## orthorhombic carbon dioxide (C222₁)
PBEsol results
CBM effective mass: 1.75 m₀

## tetragonal WPd₆Ga (P4/mmm), biaxially strained by +1% in the (100) plane
TM results
density of states within about 0.2 eV of the Fermi energy: 0.705 states/eV per atom

## SiGe (P-6m2), -1.5% biaxial strain in the (10-10) plane
PBEsol results
remark: without LO-TO splitting
ω_max(Γ): 476 cm^-1
experiment: Si0.5Ge0.5 (diamond-type random alloy, Fd-3m): highest zone-centre phonon = 490 cm⁻¹ (film, 300 K, Raman scattering)

## monoclinic Mg₅VO₆ (C2/m)
rVV10+U+SOC results
maximum atom-resolved spin moment: 2.665 Bohr magnetons
maximum absolute m_orb over all atomic sites: 0.027 Bohr magnetons

## orthorhombic BaSrPt₂Sn₆ (Amm2)
HSEsol results
calculated bandgap: 0.00 eV

## monoclinic mercurous sulfate (P2/c), biaxially strained by +1.2% in the (001) plane
r2SCAN+D3(BJ) results
energy relative to the unstrained structure: 0.902 meV/atom
average in-plane normal stress (+ tensile, − compressive): 0.866 GPa

## rhombohedral ZnAl₄As₄S (R3m)
MVS results
CBM effective mass: 0.35 m₀

## monoclinic silica (P2₁/c), biaxially strained by -2.25% in the (100) plane
PBEsol results
remark: doubtful
reciprocal of the direction-averaged inverse hole effective mass: 2.824 m₀

## orthorhombic lithium aluminate (Aem2)
RPA@r2SCAN results
configurational energy (I4̄2d ordering taken as zero): 90.36 meV/atom

## cubic nickel orthosilicate (Fd3̄m), biaxially strained by +1% in the (001) plane
r2SCAN results
total magnetic moment per atom: 0.57 μB per atom

## Hf3ZrNi4Ga2Sb2 (C2), -2.4% uniaxial strain along [001]
PBEsol results
mean atomic volume: 17.2 Å³ per atom

## Co2CuAl4 (I4/mmm)
PET-OMat-S (machine-learned potential) results
mean atomic volume: 13.6 Å³ per atom

## cubic Cu₃Mg (Pm3̄m)
r2SCAN-L results
density of states within about 0.2 eV of the Fermi energy: 0.311 states/eV per atom

## hexagonal dicobalt silicide (P6₃/mmc)
WC results
density of states within about 0.2 eV of the Fermi energy: 0.898 states/eV per atom

## Pb2Be2S3Se (R3m)
PBEsol results
calculated bandgap: 0.64 eV

## VSnS2Se2 (Pm), +3% biaxial strain in the (100) plane
rev-vdW-DF2 results
total magnetic moment per atom: 0.10 μB per atom

## orthorhombic Ce₄PdPtN₄ (Cmmm)
TASK results
density of states within about 0.2 eV of the Fermi energy: 1.220 states/eV per atom

## monoclinic Lu₆O₃N₂ (C2/m), biaxially strained by -0.75% in the (100) plane
HSE06 results
calculated bandgap: 0.00 eV

## monoclinic CsHSb₂MoO₉ (P2₁/c)
r2SCAN+rVV10 results
calculated bandgap: 2.68 eV

## orthorhombic PbSnS₂ (Amm2)
LDA results
remark: doubtful: it includes the strain energy of another functional's geometry
formation energy per atom: -0.56 eV per atom

## tetragonal carbon disulfide (P4₂/mnm), at 1.5 GPa
optB88-vdW results
CBM effective mass: 0.95 m₀

## hexagonal strontium bromide (P6₃/mmc)
vdW-DF3-opt2 results
mean atomic volume: 29.0 Å³ per atom
experiment: SrBr2 (P4/n): volume = 32.22 Å³/atom (diffraction)

## Zn2HgP6F6 (C2/m)
rVV10 results
CBM effective mass: 0.18 m₀

## monoclinic Al₃GaBP₅ (Cm), uniaxially strained by +2% along [001]
GFN1-xTB (tight binding) results
mean atomic volume: 19.7 Å³ per atom

## Rb2K2CdBi2 (R-3m), +2% biaxial strain in the (10-10) plane
HSE06 results
calculated bandgap: 0.74 eV

## KVSe2O8 (C2/m)
sX-LDA results
total magnetic moment per atom: 0.17 μB per atom

## Lu3ScGe4 (Cm), -1% biaxial strain in the (010) plane
MACE-MPA-0 (machine-learned potential) results
mean atomic volume: 20.8 Å³ per atom

## tetragonal K₂ScH₅ (P4/mmm), cell parameters taken from K₂AlH₅
PBEsol results
bulk modulus B_0: 34 GPa

## rhombohedral Nb₂TiZr₂N₅ (R3m), cell parameters taken from Cr₂TiZr₂N₅
SCAN+rVV10 results
density of states within about 0.2 eV of the Fermi energy: 0.340 states/eV per atom

## tetragonal Pb₂HfNbO₆ (P4/mmm)
MGGAC results
remark: doubtful
density of states within about 0.2 eV of the Fermi energy: 0.404 states/eV per atom

## Ba2WAuO6 (C2/m)
PBEsol results
calculated bandgap: 0.00 eV

## Pb2Cd2S3Se (P4/mmm)
MACE-MPA-0 (machine-learned potential) results
mean atomic volume: 24.9 Å³ per atom